Computed values

crystal, space group, system, method, volume [Å³/atom], experiment
Mg2Ti(CN2)N2, P2/c, -, r²SCAN+rVV10, 10.0, -
CuSb3, C2/m, no spin, r²SCAN+rVV10, 25.6, -
YNbO4, P2/c, -, r2SCAN, 12.2, YNbO4 (C2/c): volume = 12.22 Å³/atom (diffraction)
KV4O10, Pma2, -, r²SCAN+U, 14.4, KV4O10 (Cmcm): volume = 13.26 Å³/atom (diffraction)
ScVO(PO4), C2/c, -, r²SCAN+U, 11.9, -
ErZrSbO5, P4mm, -, r²SCAN+rVV10, 16.5, -
NiMnS2, P-1, -, r²SCAN+rVV10, 18.2, -
RuAl2Si, C2/m, -, r2SCAN, 14.7, -
LaNiRhAl5, Imm2, -, r2SCAN, 17.7, -
TaCo, Pm-3m, without spin polarization, r2SCAN, 14.0, -
AlGeBO5, Pnnm, -, r²SCAN+U, 9.7, -
Cu12Fe17OsO40, C2/m, -, r2SCAN, 10.6, -
Pd3V2O10, P4_2/mnm, -, r²SCAN+rVV10, 10.2, -
Zn2Sn2As3P, P1, -, r²SCAN+rVV10, 24.3, -
LaSmTh2O6, R-3m, -, r²SCAN0, 16.3, -
TaCr2C2P, P63/mmc, -, r2SCAN, 11.2, -
YFeO3, R3c, -, r2SCAN, 11.6, YFeO3 (Pnma): volume = 11.19 Å³/atom (diffraction)
Sr3VO5, P4/nmm, -, r²SCAN+U, 14.2, -
Cu4GeO4, Immm, -, r2SCAN, 11.4, -
RuSF2, Pc, -, r²SCAN+rVV10, 14.7, -
Cu2WReO6, R-3, -, r²SCAN+U, 10.7, -
Ba2OsC2, P-3m1, -, r2SCAN, 24.0, -
Ir2O3, Imma, -, r2SCAN, 11.2, -
P2Se3, P2_1/c, without spin polarization, r²SCAN+rVV10, 25.3, -